First-principles data

* Ba8Au2P (C2/m), (110) surface, 15.9 Å film: GGA-PBEsol surface energy 0.41 J/m2
* In4S3Se3 (C2), (100) surface, 14.7 Å film: HSEsol electron affinity 5.30 eV
* VRh3 (Pm-3m), Au substituting for Rh, 1 in 24: r²SCAN substitution energy 0.83 eV
* GeBi2Te4 (R-3m): DD-RSH-CAM computed widest gap near the Fermi level 0.856 eV, computed gap between filled and empty levels 0.856 eV; vs expt.: band gap = 0.2 eV
* BaNb7O9 (P4/mmm), carbon atom occupying an oxygen lattice site (site 3 of 4), 5.56% C: r²SCAN lattice constant a 4.207 Å, lattice constant c 12.46 Å, mean distance from the doped site to its 4 nearest neighbours 2.077 Å, change in volume per atom 0.461 %
* U2O2Cl5 (Cmmm): MACE-MPA-0 (machine-learned potential) volume 27.4 Å³/atom
* Au2In2SnBi (R3m): HSE06 computed band gap 0.00 eV
* NbAgIn2 (P4/mmm), neutral silver-site vacancy, 32-atom cell: r²SCAN mean outward shift of the defect site's first shell of neighbours -0.033 Å, largest shift of a host atom 0.074 Å
* ScVAsPO8 (Cm): r²SCAN largest spin moment on one atom 1.858 μB, energy of mixing from ScVP2O8 and ScVAs2O8 in the C2/m structure 6.969 meV/atom
* PuIr2 (Fd-3m), lanthanum atom occupying a plutonium lattice site, 1 in 8: HSE06 (remark: doubtful: the cells may be in different spin or electronic states, so their differences needn't come from the stated change) density of states within about 0.4 eV of the Fermi level 0.566 states/eV per atom, spin polarisation near the Fermi level 28.29 %, net spin moment of the cell 34.69 μB, largest spin moment on one atom 4.840 μB
* TaV5C4 (C2/m), (100) facet, 18.4 Å film: WC (remark: doubtful: it includes the strain energy of another functional's geometry) surface energy 2.73 J/m2
* Sn5Te7 (P-3m1), Bi substituting for Sn (site 2 of 3), 1 in 15: r²SCAN+rVV10 lattice constant a 4.283 Å, lattice constant c 24.15 Å, mean distance from the doped site to its 6 nearest neighbours 3.147 Å, change in volume per atom 0.784 %
* RbCoBiCl6 (P312), (11-20) facet, 10.0 Å film: LDA (remark: doubtful: it includes the strain energy of another functional's geometry) surface energy 0.31 J/m2
* InGa3N2Sb2 (R3m), (11-20) surface, 7.6 Å film: r²SCAN surface energy 0.05 J/m2
* CoNi2Cu2 (P-3m1): r²SCAN+rVV10 density of states within about 0.2 eV of the Fermi level 0.775 states/eV per atom, spin polarisation near the Fermi level -62.15 %, largest spin moment on one atom 1.974 μB
* Rb2NiS2 (Immm), (010) facet, 10.7 Å film: LDA (remark: doubtful: it includes the strain energy of another functional's geometry) surface energy 0.67 J/m2
* β′-MoO3 (P21/c), Cu substituting for Mo (site 2 of 2), 1 in 8: SCAN net spin moment of the cell 5 μB, largest spin moment on one atom 1.030 μB
* zirconium ditelluride (ZrTe2) (P63mc): rev-vdW-DF2 volume 30.4 Å³/atom
* ZrNbTaAu2 (Cmcm): HSE12 volume 18.4 Å³/atom
* PtAgCuAl9 (P4mm), neutral C interstitial, 48-atom cell, from the pure elements: N12 (remark: doubtful: it includes the strain energy of another functional's geometry) defect formation energy 1.42 eV
* NaCl-type tin telluride, iodine atom occupying a tellurium lattice site, 1 in 16: HSE06 computed gap between filled and empty levels 0.000 eV
* Rb2Pt4Se3S3 (P1): r²SCAN energy of formation -0.79 eV/atom
* TiCr2, (10-10) surface slab, about 8 Å thick: GGA-PBEsol lattice constant a 4.827 Å, lattice constant b 7.724 Å, mean distance to the nearest neighbour 2.441 Å, height between the outermost atoms 6.862 Å
* Hg6SSe5 (P1), phosphorus atom occupying a selenium lattice site (site 5 of 5), 1 in 10: GGA-PBEsol substitution energy 1.13 eV